{"formula": "Mn8Si", "sg": "I4/mmm", "xc": "r2SCAN", "length of lattice vector a [angstrom]": 7.387, "cell length c [angstrom]": 3.488}
{"formula": "Pd7B3", "sg": "P63mc", "xc": "r2SCAN", "length of lattice vector a [angstrom]": 7.639, "cell length c [angstrom]": 4.875}
{"formula": "monoclinic Al2 Ga4 P3 Sb3", "sg": "#8", "case": "Si on the Al site (next to 4 Sb), x_Si = 16.7%", "xc": "r2SCAN", "length of lattice vector a [angstrom]": 13.47, "unit cell dimension b [angstrom]": 4.118, "cell length c [angstrom]": 11.58, "average bond length at the dopant site (4 nearest neighbors) [angstrom]": 2.570, "ΔV/V (per-atom volumes) [%]": -0.443}
{"formula": "triclinic Pd3 Se4", "sg": "#2", "xc": "PBEsol", "length of lattice vector a [angstrom]": 3.842, "unit cell dimension b [angstrom]": 6.343, "cell length c [angstrom]": 6.498}
{"formula": "NiCu5", "sg": "C2/m", "xc": "r2SCAN", "length of lattice vector a [angstrom]": 8.341, "unit cell dimension b [angstrom]": 2.523, "cell length c [angstrom]": 7.095, "calculated density [g/cm3]": 9.249, "mean nearest-neighbour distance [angstrom]": 2.500, "angle β between the conventional lattice vectors a and c [deg]": 115.1}
{"formula": "trigonal Hf1 Mn1 Sb2", "sg": "#164", "xc": "PBEsol", "length of lattice vector a [angstrom]": 3.962, "cell length c [angstrom]": 6.292, "calculated density [g/cm3]": 9.259, "mean nearest-neighbour distance [angstrom]": 2.728, "minimum interatomic distance [angstrom]": 2.675}
{"formula": "C14 Be2W", "sg": "P63/mmc", "xc": "r2SCAN", "length of lattice vector a [angstrom]": 4.440, "cell length c [angstrom]": 7.305, "measured": "a = 4.449, c = 7.285 Å (hexagonal)"}
{"formula": "Ni2GeO4", "sg": "Fd-3m", "xc": "r2SCAN", "length of lattice vector a [angstrom]": 8.222, "measured": "a = 8.224 Å (295 K, synchrotron powder XRD)"}
{"formula": "orthorhombic C5 Y4", "sg": "#55", "case": "B on the C site (site 1 of 3), 1 of 20 replaced", "xc": "r2SCAN", "length of lattice vector a [angstrom]": 6.618, "unit cell dimension b [angstrom]": 11.92, "cell length c [angstrom]": 3.707, "average bond length at the dopant site (6 nearest neighbors) [angstrom]": 2.554, "ΔV/V (per-atom volumes) [%]": 0.890}
{"formula": "tetragonal ordered W0.2Mo0.8Rh", "sg": "#123", "case": "Pd on the Rh site (site 3 of 3), x_Pd = 10%", "xc": "r2SCAN", "length of lattice vector a [angstrom]": 2.726, "cell length c [angstrom]": 19.60, "average bond length at the dopant site (12 nearest neighbors) [angstrom]": 2.760, "ΔV/V (per-atom volumes) [%]": 0.297}
{"formula": "orthorhombic Al4 As7 Ga3", "sg": "#44", "case": "Te on the As site (site 2 of 4), 1 of 14 replaced", "xc": "r2SCAN", "length of lattice vector a [angstrom]": 4.078, "unit cell dimension b [angstrom]": 28.25, "cell length c [angstrom]": 5.684, "average bond length at the dopant site (4 nearest neighbors) [angstrom]": 2.693, "ΔV/V (per-atom volumes) [%]": 2.444}
{"formula": "monoclinic Cu2 Ge1 Se3", "sg": "#8", "case": "Mn on the Ge site, 1 of 5 replaced", "xc": "PBEsol", "length of lattice vector a [angstrom]": 6.771, "unit cell dimension b [angstrom]": 11.63, "cell length c [angstrom]": 3.919, "average bond length at the dopant site (4 nearest neighbors) [angstrom]": 2.412, "ΔV/V (per-atom volumes) [%]": -0.824}